tetragonal Hf2Ni2Au [P4/mbm] was studied in PET-OMat-S (machine-learned potential), where its volume equals 16.1 Å³/atom. hexagonal Sr3Ca3As4P2 [P-62m] was studied in r²SCAN, where its lattice constant a equals 7.986 Å, its lattice constant c equals 6.079 Å, its density equals 3.683 g/cm³ and its mean distance to the nearest neighbour equals 2.739 Å. Nb4Se3S5 [P3m1] was studied in LDA (remark: doubtful: it includes the strain energy of another functional's geometry), where its energy of formation equals -1.03 eV/atom. Within HSE06, hexagonal PtCu15 [P-6m2] is found to have an energy of formation of -0.03 eV/atom. Within optB88-vdW, tetragonal RuIrNi2Cu8 [I4/mmm] is found to have a density of states within about 0.4 eV of the Fermi level of 0.832 states/eV per atom. Within r²SCAN-L, thiourea (CH4N2S) [Pnma] (at 4.5 GPa) is found to have a calculated smallest direct gap of 3.226 eV. Within SevenNet-0 (machine-learned potential), Ti2CoVSi2 [R3m] is found to have a lowest optical phonon at the zone centre (negative if imaginary) of 105.8 cm⁻¹. Within HISS, CuMn2Se4 [C2/m] is found to have a net moment of 1.00 μB/atom. wurtzite InP [P63mc] (+0.75% shear strain between [0001] and [1-100]) was studied in r²SCAN, where its hole mass (harmonic mean over directions) equals 0.206 m_e, its energy relative to the unstrained cell equals 0.129 meV/atom and its shear stress equals 0.213 GPa. Experiment gives InP (P63mc) a hole mass of 0.81 m_e (nanostructure, along c, magneto-photoluminescence up to 29 T). Cs2Zn3Cd5P2As4 [Fmm2] was studied in SevenNet-0 (machine-learned potential), where its volume equals 26.7 Å³/atom. TaPdTe4 [Cm] (+1% biaxial strain in the (100) plane) was studied in rev-vdW-DF2, where its volume equals 26.3 Å³/atom. orthorhombic AgCNS ([001] axis strained uniaxially by +1%) was studied in evGW0@r²SCAN, where its calculated band gap equals 4.03 eV. Experiment gives AgCNS (C2/c) a band gap of 3.4 eV (powder, nanostructure, diffuse reflectance). cubic Am4AsP3 [Pm-3m] was studied in LDA, where its net moment equals 3.00 μB/atom. Within PBEsol+D3(BJ), trigonal Ca2PbI6 [P-31m] is found to have a lowest optical phonon at the zone centre (negative if imaginary) of 19.23 cm⁻¹. Within LDA, triclinic C12H12Br4CuN2 [P-1] (remark: doubtful: a missing or small moment may come from starting with too little spin, or none) is found to have a calculated band gap of 0.00 eV. cubic GeF4 [I-43m] was studied in AK13, where its calculated band gap equals 7.75 eV. Within r²SCAN, triclinic TiAu2Ag6 [P-1] (cell parameters taken from MnAu2Ag6) is found to have a density of states within about 0.2 eV of the Fermi level of 0.462 states/eV per atom. Within PBEsol, V2PtNi3 [P4/mmm] is found to have an elastic constant C33 of 328.9 GPa, an elastic constant C44 of 125.8 GPa, a Poisson's ratio (Hill average) of 0.336, a longitudinal speed of sound in a polycrystal of 5.718 km/s, a transverse speed of sound in a polycrystal of 2.841 km/s and an elastic Debye temperature of 414.7 K. Within HSE12s, rhombohedral IrCu5 [R32] (ε_biax = -2.25% in the (10-10) plane, all other strains zero) is found to have a calculated band gap of 0.00 eV. monoclinic Rh2Pt4In7Sn [Pm] was studied in HSE06, where its density of states within about 0.4 eV of the Fermi level equals 0.363 states/eV per atom. Within r²SCAN, rhombohedral SrMnO3 [R-3c] ((0001)-layered antiferromagnetic order) (remark: doubtful: it includes the strain energy of another functional's geometry) is found to have an energy relative to the ferromagnetic start of -52.70 meV per Mn atom. monoclinic La4SnPTe2 [P2/m] was studied in r²SCAN+SOC, where its energy of formation equals -1.65 eV/atom. Within HSE06+D3, monoclinic O2BrF [Cc] (at 1 GPa) is found to have a calculated band gap of 4.40 eV. tetragonal CsRbBa2P2 [P-4m2] was studied in AM05, where its bulk modulus equals 22 GPa. Within MS2, orthorhombic In3Ga2P2As3 [Imm2] (-3.6% (010) biaxial strain) is found to have a calculated band gap of 0.49 eV. tetragonal Ti5In4Ga [P4/mmm] was studied in LDA (remark: doubtful: it includes the strain energy of another functional's geometry), where its energy of formation equals -0.29 eV/atom. Within PET-OMAD-S+D3(BJ) (machine-learned potential), cubic Kr [Im-3m] is found to have a volume of 91.0 Å³/atom. orthorhombic CuGa2Te4 [Fmm2] was studied in HISS, where its calculated band gap equals 0.00 eV. Within r²SCAN+D3(BJ), trigonal TaWS2Te2 [P3m1] (-1.2% (0001) biaxial strain) is found to have a lattice constant a of 3.341 Å, a lattice constant c of 26.77 Å, a density of 8.778 g/cm³, a mean distance to the nearest neighbour of 2.574 Å, a shortest distance from S to its first shell of neighbours of 2.422 Å and a longest distance from S to its first shell of neighbours of 2.448 Å. Within rev-vdW-DF2, triclinic P4SeO7 [P-1] (at 8 GPa) is found to have a longest distance from O to its first shell of neighbours of 1.727 Å and a change in volume of -21.74 %. triclinic ZnCd4S4Se [P1] (-1.5% strain along the [010] axis, no transverse cell relaxation) was studied in r²SCAN, where its energy relative to the unstrained cell equals 1.977 meV/atom and its uniaxial stress, positive in tension equals -1.428 GPa. Within HSE06, trigonal Pd2TeSe6 [P-31m] is found to have an elastic constant C44 of 21.70 GPa, a Poisson's ratio (Hill average) of 0.308, a longitudinal speed of sound in a polycrystal of 3.178 km/s, a transverse speed of sound in a polycrystal of 1.673 km/s and an elastic Debye temperature of 200.1 K.